Calculated properties

Crystal, Method, Volume [Å³ per atom], experiment
α-Sn, r²SCAN, 35.4, volume 34.19 Å³/atom (diffraction)